Simulation summary

ScRbSeS [Pm, no. 6], periodic 1/1 multilayer / PET-OMAD-S (machine-learned potential) / bulk modulus 45 GPa
Ti3Ag3Pt2 [R-3m], 1 + 1 superlattice / mBEEF / density of states within about 0.4 eV of the Fermi energy 1.005 states/eV per atom
Ni4FeMnSi2 [P4/mmm, no. 123] / mBEEF / density of states within about 0.4 eV of the Fermi energy 0.525 states/eV per atom / spin polarization ratio near the Fermi energy -30.87 % / maximum atom-resolved spin moment 3.568 μ_B
ordered KBr0.5Cl0.5 [P4/nmm, no. 129], periodic 2/2 multilayer / r2SCAN / average high-frequency dielectric constant 2.347 / zero-frequency electronic refractive index (directional average) 1.532 / birefringence (n_e − n_o) -0.002
AuB2 [P6/mmm] / WC / average volume per atom 10.8 Å³/atom [experiment: volume 10.02 Å³/atom (diffraction)]
Cu3K2RbP2 [R-3m, no. 166] / PBEsol (remark: doubtful) / m_e* 0.39 m0
HfPtCo4 [F-43m] / SevenNet-0 (machine-learned potential) / G_H 49.50 GPa / E_Hill 137.4 GPa / elastic stiffness constant C11 272.1 GPa / elastic stiffness constant C12 171.1 GPa / elastic stiffness constant C44 48.84 GPa / maximum phonon frequency at Γ (simulation cell) 278.7 1/cm
AlInSc2N4 [Pm, no. 6] / PET-OMAD-S+D3(BJ) (machine-learned potential) / bulk modulus 142 GPa
Co2Nb [Fd-3m, no. 227] / PBEsol / ΔH_f -0.20 eV atom⁻¹ [experiment: formation enthalpy -13.7 kcal/mol (298 K)]
cubic Laves phase Al2Sc / r2SCAN / isotropic Poisson ratio (VRH) 0.178 / longitudinal wave velocity of the polycrystalline aggregate 8.099 km/s / aggregate shear-wave velocity V_S 5.071 km/s / elastic Debye temperature θ_D 634.8 K
Ga4P2SbAs [Cm, no. 8], periodic 1/1 multilayer / PET-OMAD-S (machine-learned potential) / ΔH_f -0.26 eV atom⁻¹
B2AsP [P-4m2, no. 115], periodic 3/3 multilayer / mBJ / absorption edge at α = 10 μm⁻¹ 4.030 eV / R(589 nm) 25.12 % / optical constant n at 589 nm 3.009 / extinction coefficient at 589 nm 0.001 / optical constant n at 193 nm 3.950 / extinction coefficient at 193 nm 3.768
PdPtFe2Si2 [P4mm, no. 99] / WC / magnetization M 0.58 μB per atom
FeRuAl2 [P4/mmm] / RPA@PBEsol (remark: doubtful: it includes the strain energy of another functional's geometry) / ΔH_f -0.46 eV atom⁻¹
ordered Sc0.5In0.5N [Pmn2_1, no. 31], periodic 2/2 multilayer / r2SCAN / m_e* 0.35 m0
GaInHf4C2 [R-3m, no. 166], periodic 1/1 multilayer / r²SCAN+SOC / density of states within about 0.4 eV of the Fermi energy 0.265 states/eV per atom